{"formula": "CuMnO2", "sg": "C2/m", "case": "+0.75% uniaxial strain along [010]", "xc": "DFT (PBEsol)", "mean atomic volume [A^3/atom]": 11.3, "measured": "unstrained CuMnO2 (C2/m): volume 11.38 Å³/atom (diffraction)"}
{"formula": "ordered Sn0.5Ge0.5P", "sg": "I-42d", "xc": "PET-MAD-S 1.6 (machine-learned potential)", "mean atomic volume [A^3/atom]": 22.5}